Simulation summary

When gamma-MoNi3 is calculated with r2SCAN, the a is 4.198 Å, the lattice constant b is 4.976 Å, the c lattice constant is 4.420 Å, the density is 9.784 g/cc, the nearest-neighbor distance averaged over all atoms is 2.481 Å and the shortest interatomic distance d_min is 2.474 Å. As measured, it has a = 4.228, b = 5.064, c = 4.448 Å (diffraction, on the paper's own axes).